When ordered ScP0.25As0.75 [Cmmm] is calculated with r2SCAN+SOC, the mean atomic volume is 20.1 Å3/atom. We ran DFT-r2SCAN on LaAs2 [P21/m] and found that its mean atomic volume is 25.0 Å3/atom. When LaAs2 (Cc) is measured, the volume is 24.90 Å³/atom (295 K, diffraction). We ran PET-OMAD-S (machine-learned potential) on ordered GeS0.6Se0.4 [C2/m] and found that its mean atomic volume is 20.0 Å3/atom. We ran DFT-PBEsol on V3W2 [I4/mmm] and found that its mean atomic volume is 13.9 Å3/atom. We ran DFT-r2SCAN on CaAgGe [P63/mmc] and found that its mean atomic volume is 21.8 Å3/atom. We ran AM05 on NaBi2TaO6 [R3] and found that its mean atomic volume is 14.5 Å3/atom. We ran rigid-ion Morse (force field) on davemaoite (CaSiO3) [Pm-3m] (+2% [001] uniaxial strain) and found that its mean atomic volume is 9.7 Å3/atom. As measured, unstrained CaSiO3 (P-1) has a volume of 13.26 Å³/atom (diffraction). When SrH2CdO2Cl2 [P3m1] is calculated with mBEEF, the mean atomic volume is 17.4 Å3/atom. When GaP [P63/mmc] is calculated with GFN1-xTB (tight binding), the mean atomic volume is 18.9 Å3/atom. When GaP (F-43m) is measured, the volume is 20.24 Å³/atom (diffraction). When Sr2AlNbO6 [I4/m] (-2.4% [110] uniaxial strain) is calculated with MACE-MPA-0+D3(BJ) (machine-learned potential), the mean atomic volume is 11.8 Å3/atom. We ran r2SCAN+D3(BJ) on SiNH6F [R3m] and found that its mean atomic volume is 9.9 Å3/atom. We ran DFT-r2SCAN on Ti2Pt3 [C2/m] and found that its mean atomic volume is 15.4 Å3/atom. We ran DFT-HSE06 on VAu2 [Immm] (remark: not the ground state; doubtful: it relaxed to a cell whose proportions differ from the given one's by over 8%) and found that its mean atomic volume is 17.3 Å3/atom. In the lab, VAu2 (Cmcm) shows a volume of 15.93 Å³/atom (diffraction). When ScSbSe [P4/nmm] (+1.5% uniaxial strain along [001]) is calculated with HISS+SOC, the mean atomic volume is 24.3 Å3/atom. We ran DFT-PBEsol on Ti3Ru4Cu [R-3m] and found that its mean atomic volume is 13.7 Å3/atom. We ran DFT (LDA) on ordered In0.25Al0.75Sb [P-4m2] and found that its mean atomic volume is 29.5 Å3/atom. We ran DFT-PBEsol on TaB3 [C2/m] and found that its mean atomic volume is 9.7 Å3/atom. When BaZrN2 [P4/nmm] (at 12 GPa) is calculated with PET-OMat-S (machine-learned potential), the mean atomic volume is 16.9 Å3/atom. When LiNi7 [Fm-3m] is calculated with DFT-HSE06, the mean atomic volume is 11.0 Å3/atom. We ran PET-MAD-S 1.6 (machine-learned potential) on ordered Ca0.5Sr0.5F [C2/m] and found that its mean atomic volume is 21.8 Å3/atom. We ran HISS on Al2In2N2PAs [Pmm2] and found that its mean atomic volume is 17.4 Å3/atom. We ran PET-MAD-S 1.6 (machine-learned potential) on NbWO5 [Amm2] and found that its mean atomic volume is 13.5 Å3/atom. When t-Se (external pressure of 6 GPa) is calculated with r2SCAN+rVV10, the mean atomic volume is 22.1 Å3/atom. Experiment gives Se (P3121) at ambient pressure a volume of 27.26 Å³/atom (diffraction). We ran DFT-PBEsol on ordered CuSn0.5Ge0.5P2 [I-4] and found that its mean atomic volume is 19.5 Å3/atom.